First-principles data

At the PET-OMat-S (machine-learned potential) level, cubic Sc3SnC (No. 221) shows an atomic volume of 18.7 A^3/atom. According to PBE, trigonal SnSiGe2 (No. 156) (ordered, space group P3m1, 17% unlike pairs) has an atomic volume of 25.8 A^3/atom. According to LDA, rock-salt TiN (Fm-3m) (+0.5% uniaxial strain along [001]) has an atomic volume of 9.1 A^3/atom. In the lab, unstrained TiN (Fm-3m) shows a volume of 9.51 Å³/atom (diffraction). According to PBEsol, trigonal Li2ThN2 (No. 147) has an atomic volume of 12.8 A^3/atom. As measured, it has a volume of 13.11 Å³/atom (diffraction). At the PBEsol+D3(BJ) level, rhombohedral Bi2Te2S (No. 166) ((0001) biaxial strain, ε = +1.2%) shows an atomic volume of 29.7 A^3/atom. As measured, unstrained Bi2Te2S (R-3m) has a volume of 32.48 Å³/atom (diffraction). At the PBE level, rhombohedral yttrium orthoaluminate (YAlO3) (No. 160) shows an atomic volume of 12.1 A^3/atom. Experimentally, YAlO3 (P63/mmc) has a volume of 12.34 Å³/atom (diffraction). According to PET-MAD-S 1.6 (machine-learned potential), orthorhombic ZrP2S6 (No. 43) ((100) biaxial strain, ε = -1.2%) has an atomic volume of 27.7 A^3/atom. According to SevenNet-0 (machine-learned potential), monoclinic LN (LiNbO3) (No. 12) has an atomic volume of 12.6 A^3/atom. As measured, LiNbO3 (R3c) has a volume of 10.62 Å³/atom (293 K, diffraction). According to rev-vdW-DF2, tetragonal HZO (HfZrO4) (No. 115) has an atomic volume of 11.2 A^3/atom. According to PBEsol, beta-strontium disilicide (No. 141) (ε_[001] = -2.4%, uniaxial) has an atomic volume of 21.8 A^3/atom. Measurements on unstrained SrSi2 (I41/amd) find a volume of 22.63 Å³/atom (diffraction). At the LAK level, Sn2Ge3C3 (P3m1) shows an atomic volume of 17.7 A^3/atom. According to PBEsol, cubic Fe3GaN (No. 221) has an atomic volume of 10.0 A^3/atom. At the PET-OMAD-S (machine-learned potential) level, orthorhombic Sn4S2SeTe (No. 47) shows an atomic volume of 26.3 A^3/atom. At the PBE level, niobium metal (Nb) shows an atomic volume of 18.1 A^3/atom. In experiments on it, the volume is 17.98 Å³/atom (diffraction). At the PBE level, B2 CoFe (No. 221) shows an atomic volume of 11.5 A^3/atom. Experiment gives it a volume of 11.66 Å³/atom (diffraction). According to PBE, hexagonal strontium hydride chloride (SrHCl) (No. 194) has an atomic volume of 20.8 A^3/atom. As measured, SrHCl (P4/nmm) has a volume of 19.50 Å³/atom (diffraction). According to PET-OMat-S (machine-learned potential), orthorhombic FeCo2NiB2 (No. 42) has an atomic volume of 8.8 A^3/atom. At the PET-OMAD-S (machine-learned potential) level, tetragonal Mg2SnSiAs4 (No. 82) ((110) biaxial strain, ε = -1%) shows an atomic volume of 25.1 A^3/atom. At the LDA level, germanium (Ge) shows an atomic volume of 22.8 A^3/atom. In the lab, Ge (Fd-3m) shows a volume of 22.64 Å³/atom (298 K, diffraction). According to LDA, Ni6Si2Ge (P-6) has an atomic volume of 10.6 A^3/atom. At the WC level, tetragonal Au2HgSiTe4 (No. 121) shows an atomic volume of 31.1 A^3/atom. At the PET-OMAD-S (machine-learned potential) level, monoclinic HfZrTi2Si4 (No. 6) (ε_[010] = +1.5%, uniaxial) shows an atomic volume of 16.0 A^3/atom. According to MACE-MPA-0 (machine-learned potential), hexagonal InPbSi (No. 194) has an atomic volume of 25.5 A^3/atom. At the AM05 level, IrCo (R-3m) (+1.6% uniaxial strain along [11-20]) (remark: not the ground state) shows an atomic volume of 12.4 A^3/atom. According to EAM (force field), tetragonal PtAu2 (No. 139) has an atomic volume of 16.4 A^3/atom. According to PBE, trigonal selenium (No. 154) (remark: doubtful) has an atomic volume of 28.9 A^3/atom. In experiments on it, the volume is 27.10 Å³/atom (diffraction). At the LDA level, Mn2P2O7 (P21/c) (-0.8% biaxial strain in the (001) plane) (remark: not the ground state) shows an atomic volume of 10.8 A^3/atom. Experiment gives unstrained Mn2P2O7 (C2/m) a volume of 11.45 Å³/atom (diffraction). At the PBEsol level, CSi7 (R3) (+1.6% biaxial strain in the (0001) plane) shows an atomic volume of 15.9 A^3/atom. At the PBEsol level, rhombohedral Ge3Si (No. 160) shows an atomic volume of 22.3 A^3/atom. At the PET-MAD-S 1.6 (machine-learned potential) level, monoclinic La4O3S3 (No. 10) (under 3 GPa) shows an atomic volume of 20.9 A^3/atom. At the PBE level, Sr2Zr2O3S3 (Pmmm) shows an atomic volume of 19.9 A^3/atom. At the PBE level, rhombohedral SiGe (No. 166) shows an atomic volume of 22.1 A^3/atom.